Simulation summary

W10CuAg (space group Immm); PET-OMat-S (machine-learned potential); isotropic aggregate VS: 2.178 km s⁻¹; ΘD (elastic): 289.1 K
Mn5Si (space group R32); PBEsol; magnetic moment per atom: 0.12 μB/atom
CaLaPt4 (space group Immm); PBEsol; lowest zone-center optical phonon frequency (negative if imaginary): 21.19 cm^-1
Zr2SiGeO8 (space group I-4m2); r2SCAN; average κL at 300 K: 13.38 W/(m K); κph(300 K) perpendicular to the c axis: 13.31 W/(m K); lattice thermal conductivity parallel to c (300 K): 13.52 W/(m K); direction-averaged lattice contribution to the thermal conductivity at 300 K with every element isotopically pure: 13.59 W/(m K)
CdZn2S3 (space group Cc); r2SCAN; V/N: 21.3 Å³ per atom
ZrPtZnIn (space group Imm2); PBEsol; V/N: 17.5 Å³ per atom
cubic CaF2, relaxed from the fluorite structure; LDA; V/N: 12.5 Å³ per atom; vs expt.: volume = 13.58 Å³/atom (diffraction)
CdPtF6 (space group R-3); SevenNet-l3i5 (machine-learned potential) (remark: without LO-TO splitting); highest-frequency Γ mode without LO–TO splitting: 572 cm^-1